First-principles data

CrPS4, 2D sheet by rSCAN => electron affinity χ 4.9 eV
LaPd2 (P6/mmm), +2% biaxial strain in the (0001) plane, other dimensions held by PET-OMat-S (machine-learned potential) => E_strain 12.21 meV/atom, average of the two in-plane principal stresses (tension taken as positive) 4.071 GPa
monoclinic ordered Ge0.5Si0.5O2 (P2), same cell size and shape as SnSiO4 by HSE06@PBE => calculated Eg 5.5 eV
2H-WTe2 by MACE-MPA-0 (machine-learned potential) (remark: doubtful: it includes the strain energy of another functional's geometry) => formation energy per atom -0.1 eV/atom [experiment: WTe2 (Pmn21): formation enthalpy = -38 kJ/mol (single crystal, 298.15 K, fluorine combustion calorimetry)]
orthorhombic ordered Ga0.25Al0.75N (Pmc21), 33% unlike-species pairs, Pmc21 ordering by DFT-PBE => volume per atom 11 Å³/atom
Janus SnSSe, (0001)-plane biaxial strain: -1% by GW (G₀W₀@PBE) => calculated lowest direct band-gap energy E_dir 2.013 eV
rhombohedral VLi3F7 (R3m) by DFT (r2SCAN) => largest atomic spin magnetic moment 0.970 μ_B
PbMgO2, 2D sheet by DFT (LDA) (remark: doubtful) => lowest optical phonon frequency at Γ (imaginary shown as negative) 186.4 cm^-1
monoclinic ZrSSe (P21/m) by PBE+D3(BJ) => formation energy per atom -1.5 eV/atom
Te (Cmmm) by DFT (LDA) => elastic-constant Debye temperature TD 124.8 K [experiment: Te (P3121): Debye temperature = 153 K (low temperature limit)]
rhombohedral Ta4ZrC5 (R-3m), +2.4% strain along the [0001] axis, no transverse cell relaxation by DFT-PBEsol => density of states N(E) averaged over approximately EF ± 0.2 eV 0.294 states/eV per atom, E_strain 10.74 meV/atom, uniaxial normal stress (compression negative) 12.57 GPa
farringtonite Mg3P2O8 (P21/c), sheared by +4.5% between the [100] and [010] axes by HSE06@PBE => calculated Eg 6.9 eV
Mg2CdZn2Te5 (Imm2) by DFT-PBEsol => transverse sound velocity vt of the polycrystalline aggregate 1.784 km s⁻¹, elastic-constant Debye temperature TD 189.2 K
tetragonal ordered Hf0.5Ti0.5N (P4/mmm) by DFT-PBEsol => volume per atom 10 Å³/atom
orthorhombic GaAlCu2O4 (Imm2) by DFT (r2SCAN) => formation energy per atom -1.9 eV/atom
LaSi2TaO8 (I-4m2) by DFT (r2SCAN) (remark: doubtful) => hole conductivity effective mass (directional harmonic mean) 1.256 m₀
BaGa2H2 (P-3m1), -1.5% uniaxial strain along [0001] by DFT (r2SCAN) => density of states N(E) averaged over approximately EF ± 0.2 eV 0.037 states/eV per atom, E_strain 0.795 meV/atom, uniaxial normal stress (compression negative) -0.846 GPa
wolframite-type TaScO4 (P2/c), uniaxial strain ε = -1.5% along [100] by PET-OMat-S (machine-learned potential) => E_strain 1.312 meV/atom, uniaxial normal stress (compression negative) -2.310 GPa
Ta3Ni8Al (R3m) by DFT (r2SCAN) => calculated Eg 0.0 eV
zinc-blende AlP (F-43m) by TASK => hole conductivity effective mass (directional harmonic mean) 0.383 m₀
rhombohedral VSc4N5 (R-3m), sheared by +6.75% between the [11-20] and [0001] axes by DFT-PBEsol => density of states N(E) averaged over approximately EF ± 0.2 eV 0.193 states/eV per atom, E_strain 26.82 meV/atom, stress in shear 12.13 GPa
CdZnS2 (P-3m1) by r2SCAN+rVV10 => volume per atom 22 Å³/atom
trigonal MgBa2Cl6 (P-3m1) by DFT-PBE => formation energy per atom -2.2 eV/atom
cubic Na2S, (001)-plane biaxial strain: +0.5% by GW (G₀W₀@PBE) => calculated lowest direct band-gap energy E_dir 4.132 eV
monoclinic PtWS2Se2 (C2/m) by rev-vdW-DF2 => volume per atom 21 Å³/atom
B2 AlNi (Pm-3m) by DFT-PBEsol => volume per atom 12 Å³/atom [experiment: volume = 11.96 Å³/atom (diffraction)]
skutterudite FeSb3, sheared by +4.5% between the [110] and [001] axes by DFT-PBEsol => mean nearest-neighbour distance 2.504 Å, minimum first-shell distance around Sb 2.498 Å, largest Sb–ligand distance in the first coordination shell 2.526 Å
B2Te5 (I4/m) by DFT-PBEsol => formation energy per atom 0.2 eV/atom
monoclinic NiCo3RuSi10 (Cm), uniaxial strain ε = +1% along [010] by DFT (r2SCAN) => density of states N(E) averaged over approximately EF ± 0.4 eV 0.328 states/eV per atom, E_strain 0.692 meV/atom, uniaxial normal stress (compression negative) 1.708 GPa
GaB3N3As (Pmm2), at 2 GPa by HSE06@PBE => calculated Eg 1.7 eV
rhombohedral NbKO3 (R3m), uniaxial strain ε = -2% along [0001] by GW (G₀W₀@PBE) => calculated lowest direct band-gap energy E_dir 4.614 eV
monoclinic Ti3GeO8 (Cm), +3% biaxial strain parallel to (100), zero out-of-plane strain by GFN1-xTB (tight binding) (remark: doubtful: it relaxed to a cell whose proportions differ from the given one's by over 8%) => calculated lowest direct band-gap energy E_dir 1.873 eV